- Mn2AlSi (Immm): r²SCAN atomic volume 12.4 Å³ per atom
- Rb2CaMgF6 (Fm-3m), at 3 GPa: LDA lowest q = 0 optical phonon frequency ν_opt (minus sign if imaginary) 87.41 1/cm
- Ag3Cu (P6_3/mmc), in the Pt3Cu lattice: r²SCAN DOS within ~0.2 eV of E_F 0.298 states/eV per atom
- TiAuGa (F-43m): r2SCAN-L conduction-band effective mass 0.79 m_0
- Ba2OTe (P4/nmm): r²SCAN (remark: without LO-TO splitting) maximum zone-center phonon frequency (no LO-TO splitting) 372 1/cm
- Pt3Te4Se2 (R3): SCAN+rVV10 ΔE_f -0.50 eV/atom
- ScMnCo4 (F-43m): PBEsol+DMFT largest long-lived d-shell local moment in the paramagnetic state 3.689 μB, highest instantaneous on-site magnetic moment of the d electrons 3.816 μB
- SrCaAsI (R3m): PBEsol harmonic average of the effective mass of holes over crystal directions 0.557 m_0, Voigt–Reuss–Hill shear modulus 19.14 GPa, isotropic Young's modulus in the Voigt–Reuss–Hill (VRH) scheme 47.73 GPa, C11 63.23 GPa, C12 18.72 GPa
- Ba2YAgO4 (P4/mmm): vdW-DF3-opt1 (remark: without LO-TO splitting) maximum zone-center phonon frequency (no LO-TO splitting) 637 1/cm
- Ca2PtNiGe2 (P-4m2): HISS DOS within ~0.2 eV of E_F 0.468 states/eV per atom
- InCuSb2 (Cmmm): HSE06 (remark: doubtful: it includes the strain energy of another functional's geometry) ΔE_f 0.09 eV/atom
- NbCu5 (F-43m), in the ZrCu5 lattice: r²SCAN ⟨d_NN⟩ 2.548 Å, avg. NN distance at the Nb site (16 neighbors) 2.861 Å
- Ti2CSi MAX phase: optB86b-vdW (remark: doubtful) DOS within ~0.2 eV of E_F 0.387 states/eV per atom
- Y2ZrP3 (I4/mmm), under biaxial strain of +0.5% in the (001) plane: PBEsol DOS within ~0.2 eV of E_F 0.261 states/eV per atom, E(ε) − E(0) 0.879 meV/atom, average in-plane normal stress (+ tensile, − compressive) 1.403 GPa
- Cs2MgH4 (I4/mmm): LDA lowest q = 0 optical phonon frequency ν_opt (minus sign if imaginary) 64.88 1/cm, mean clamped-ion dielectric constant 4.084, directionally averaged long-wavelength refractive index 2.021, double refraction (n_e − n_o) -0.065
- KLiTe (P-6m2): GW (G0W0@HSE06) calculated band gap 3.80 eV
- MgBiSbF12 (P1): LDA conduction-band effective mass 1.10 m_0
- Ge5Si (P-3m1): r²SCAN atomic volume 22.3 Å³ per atom
- Si5GeSn4 (R3m), at 2 GPa: MACE-MPA-0 (machine-learned potential) atomic volume 25.6 Å³ per atom
- WPt2Cu (P4/mmm), under biaxial strain of +1.5% in the (100) plane: r²SCAN DOS within ~0.2 eV of E_F 0.452 states/eV per atom, average Fermi velocity 5.715 10⁵ m/s, E(ε) − E(0) 8.742 meV/atom, average in-plane normal stress (+ tensile, − compressive) 6.366 GPa
- NbPS (Immm): PET-MAD-S 1.6 (machine-learned potential) atomic volume 16.3 Å³ per atom [expt.: volume 16.08 Å³/atom (diffraction)]
- w-BN (P63mc), -4.5% uniaxial strain along [11-20], other dimensions held: r²SCAN ⟨d_NN⟩ 1.521 Å, shortest N nearest-neighbour distance 1.521 Å, maximum first-shell bond length around nitrogen 1.575 Å
- TiAgGa2 (P4/mmm): OFR2 atomic volume 15.6 Å³ per atom
- BaCdCu2O4 (Cmmm): EV93 DOS within ~0.4 eV of E_F 0.358 states/eV per atom